{"formula": "orthorhombic yttrium indium ruthenium oxide (YInRu2O7)", "sg": "No. 74", "xc": "optB88-vdW", "remark": "not the ground state", "near-Fermi-level density of states (DOS, window half-width ≈ 0.4 eV) [states/eV per atom]": 0.628, "spin polarization P close to the Fermi level [%]": -35.32, "largest atomic spin magnetic moment [Bohr magnetons]": 1.274}
{"formula": "monoclinic SSe7Sn3Ti", "sg": "No. 6", "case": "(001) plane strained biaxially by -2.4%", "xc": "HSE12s", "near-Fermi-level density of states (DOS, window half-width ≈ 0.4 eV) [states/eV per atom]": 0.160}
{"formula": "cubic lead oxide (PbO2)", "sg": "No. 225", "xc": "TM", "atomic volume [Å^3/atom]": 12.8, "experiment": "PbO2 (P42/mnm): volume = 13.87 Å³/atom (diffraction)"}
{"formula": "CaTiP2O8", "sg": "C2/m", "xc": "PBEsol", "ΔH_f [eV/atom]": -2.80}
{"formula": "monoclinic Al3CoCu2LiScTa", "sg": "No. 6", "case": "(001) plane strained biaxially by -1.6%", "xc": "PBEsol", "atomic volume [Å^3/atom]": 14.6}
{"formula": "geikielite (MgO3Ti)", "sg": "No. 148", "case": "uniaxial [0001] strain of -3%", "xc": "PBEsol", "atomic volume [Å^3/atom]": 10.0, "experiment": "unstrained MgO3Ti (R-3): volume = 10.25 Å³/atom (diffraction)"}
{"formula": "cubic C6N6NiZn", "sg": "No. 225", "xc": "PBEsol", "electron effective mass m* [m_0]": 3.20}
{"formula": "tetragonal BeCu2GeS4", "sg": "No. 82", "case": "(001)-plane biaxial strain: -1.5%, cell clamped out of plane", "xc": "HSE06", "calculated direct gap E_g,dir [eV]": 2.654, "median energy of optical transitions [eV]": 7.129, "strain energy per atom [meV per atom]": 4.346, "average in-plane normal stress (+ tensile, − compressive) [GPa]": -2.986}
{"formula": "trigonal barium indium vanadium fluoride (BaInVF6)", "sg": "No. 149", "xc": "PBEsol", "largest atomic spin magnetic moment [Bohr magnetons]": 1.839}
{"formula": "cubic Fe", "sg": "No. 225", "xc": "LDA", "remark": "doubtful", "magnetization M [Bohr magnetons per atom]": 0.00, "experiment": "Fe (Im-3m): saturation moment per atom = 2.221 μB (extrapolated to 0 K)"}
{"formula": "monoclinic scandium palladium silicide (Sc2PdSi2)", "sg": "No. 12", "case": "+2.4% [001] uniaxial strain, lateral dimensions fixed", "xc": "MS0", "remark": "doubtful: the average over energy may be far from the value at the Fermi level itself, and can even change the other way", "near-Fermi-level density of states (DOS, window half-width ≈ 0.2 eV) [states/eV per atom]": 0.677}
{"formula": "FeSnSi2", "sg": "Cmcm", "xc": "r2SCAN-L", "remark": "doubtful: it includes the strain energy of another functional's geometry", "ΔH_f [eV/atom]": 0.19}
{"formula": "tetragonal potassium sodium silver oxide (KNa2AgO2)", "sg": "No. 139", "xc": "PBEsol", "ΔH_f [eV/atom]": -1.01}
{"formula": "tetragonal Ni-Ir compound Ni3Ir4", "sg": "No. 139", "xc": "MACE-MPA-0 (machine-learned potential)", "K_0 [GPa]": 310}
{"formula": "triclinic C6H10Cl4N4Pt", "sg": "No. 2", "case": "at 0.5 GPa", "xc": "r2SCAN+D3(BJ)", "calculated direct gap E_g,dir [eV]": 2.700}
{"formula": "Rh8Au", "sg": "I4/mmm", "xc": "SevenNet-l3i5 (machine-learned potential)", "single-crystal elastic constant C44 [GPa]": 118.4, "ν_H": 0.350, "isotropic aggregate V_P [km/s]": 5.232, "transverse sound velocity v_t of the polycrystalline aggregate [km/s]": 2.513, "Debye temperature from elastic constants [K]": 344.0}